Crystal	Space group	Case	Theory	Remark	Result	experimental value
trigonal SnSi2	#156	keeping the GeSi2 lattice	PBE	-	average nearest-neighbor distance 2.362 Å; mean Sn-site bond distance (CN = 4) 2.554 Å	-
CdZrCSe	P3m1	+2% uniaxial strain along [0001]	LDA	-	total energy per atom referenced to zero strain 2.042 meV/atom; tension-positive uniaxial stress 1.487 GPa	-
trigonal InGaPAs	#156	(0001) in-plane biaxial strain of +1.2%	HSE06	-	theoretical direct gap Eg,dir 0.595 eV	-
orthorhombic CsKCa2P2	#47	-	PET-MAD-S 1.6 (machine-learned potential)	-	atomic volume 35.9 Å3/atom	-
rhombohedral ScGaZnO4	#160	keeping the InGaZnO4 lattice	PET-MAD-S 1.6+D3(BJ) (machine-learned potential)	without LO-TO splitting	highest-frequency Γ mode without LO–TO splitting 649 cm^-1	-
cubic ordered Rb0.5K0.5Ag	#225	pressure: 2 GPa	PBEsol	-	atomic volume 30.3 Å3/atom	-
beta-quartz SiO2	-	+1.5% (0001) biaxial strain, out-of-plane dimension fixed	PBE	-	theoretical direct gap Eg,dir 5.606 eV	unstrained SiO2 (P42/mnm): optical gap = 8.75 eV (single crystal, 290 K, optical absorption threshold)
tetragonal MgZrO3	#140	-	PBE	-	electron effective mass m* 0.33 m_e	-
8H-SiC	-	initial structure: P63mc, variant 1	Tersoff (force field)	-	atomic volume 10.1 Å3/atom	volume = 10.34 Å³/atom (8-layer polytype, diffraction)
monoclinic MgCdSn2O4	#6	-	MACE-MPA-0 (machine-learned potential)	without LO-TO splitting	highest-frequency Γ mode without LO–TO splitting 480 cm^-1	-
tetragonal Ba2AsNbO6	#123	-	r²SCAN+rVV10	-	theoretical energy band gap 0.00 eV	-
Cs2Ag2Br3Cl3	Fmm2	-	PBEsol	-	D_calc 4.772 g/cm^3; cell length a 10.44 Å; b-axis length 10.60 Å; lattice constant c 10.42 Å	-
NbP	I41md	+3% uniaxial strain along [001], other dimensions held	PBEsol	-	total energy per atom referenced to zero strain 10.14 meV/atom; tension-positive uniaxial stress 7.346 GPa	-
monoclinic AgCrO2	#12	-	HSE06	-	theoretical energy band gap 2.86 eV	AgCrO2 (R-3m): band gap = 1.68 eV
monoclinic Hf4ZnSn	#12	+3% (001) biaxial strain, out-of-plane dimension fixed	PET-OMat-S (machine-learned potential)	-	total energy per atom referenced to zero strain 25.86 meV/atom; direction-averaged in-plane stress σip (positive for tension) 6.165 GPa	-
orthorhombic IrCuAl	#47	-	PBEsol	-	atomic volume 15.8 Å3/atom	-
rhombohedral GaP	#166	-	r²SCAN+D4	without LO-TO splitting	highest-frequency Γ mode without LO–TO splitting 472 cm^-1	GaP (zinc blende, F-43m): highest zone-centre phonon = 367.3 cm⁻¹ (300 K, Raman scattering)
Ta2O5	Pbam	+2.4% biaxial strain in the (010) plane	PBE	doubtful	electron effective mass m* 0.99 m_e	-
hexagonal Ba3CaTa2O9	#194	-	MACE-MPA-0 (machine-learned potential)	-	atomic volume 16.1 Å3/atom	-
In2Al2As3P	P1	-	PET-OMat-S (machine-learned potential)	-	atomic volume 25.6 Å3/atom	-
HfSn2S4Se2	-	atomically thin sheet, -2.4% in-plane biaxial strain	PBE	-	theoretical direct gap Eg,dir 1.229 eV	-
cubic Ba2ZrHfO6	#225	-	MACE-MPA-0 (machine-learned potential)	-	VRH shear modulus G 91.04 GPa; E_VRH 228.2 GPa; single-crystal elastic constant C11 294.0 GPa; single-crystal elastic constant C12 84.54 GPa; single-crystal elastic constant C44 82.91 GPa; Hill-averaged Poisson ratio 0.254	-
hexagonal ordered W0.5Mo0.5Te2	#187	-	optB88-vdW	without LO-TO splitting	highest-frequency Γ mode without LO–TO splitting 270 cm^-1	-
Sc	Im-3m	-	PBE	-	DOS within ~0.2 eV of EF 2.566 states/eV per atom; mean Fermi speed 2.252 10⁵ m/s; VRH shear modulus G 10.54 GPa; E_VRH 29.68 GPa; single-crystal elastic constant C11 54.50 GPa; single-crystal elastic constant C12 53.16 GPa	Sc (P63/mmc): Young's modulus = 75.2 GPa (298 K); Sc (hexagonal, P63/mmc): shear modulus = 29.1 GPa
alpha-CsPbBr3	-	uniaxially strained by +3% along [110], zero transverse strain	r2SCAN	-	harmonic mean of the directional hole effective masses 0.191 m_e; total energy per atom referenced to zero strain 3.418 meV/atom; tension-positive uniaxial stress 0.913 GPa	unstrained CsPbBr3 (Pnma): hole mass = 0.26 m_e (angle-resolved photoelectron spectroscopy)
Sr2ZrTiO6	P4/mmm	-	AM05	doubtful: it includes the strain energy of another functional's geometry	ΔEf -3.32 eV per atom	-
CaPbTi2O6	Pmm2	-	PBE	-	theoretical energy band gap 2.32 eV	-
tetragonal Pb2ZrSnO6	#99	uniaxial strain ∥ [001]: -3.6%	GLLB-SC	-	theoretical direct gap Eg,dir 4.627 eV	-
fcc Co	-	-	PW91	-	DOS within ~0.2 eV of EF 1.187 states/eV per atom; mean Fermi speed 3.714 10⁵ m/s; spin polarization P close to the Fermi level -73.84 %; largest local spin magnetic moment μ_spin 1.734 μ_B	Co (cubic close-packed (fcc), nanocrystalline, Fm-3m): ordered moment = 1.8 μB (film, 21.6 nm, for Co, 300 K, SQUID magnetometry)
AgAl5	C2/m	-	PBE	-	atomic volume 16.7 Å3/atom	-
hexagonal RhCo	#187	(11-20) in-plane biaxial strain of +1%	PBE	-	atomic volume 13.1 Å3/atom	-
monoclinic LiRh3Ni2O8	#8	-	r2SCAN	-	theoretical E_CBM − E_VBM over the mesh k-points only (may exceed the true Eg, taken as 0 if below 0.1 eV) 0.00 eV	-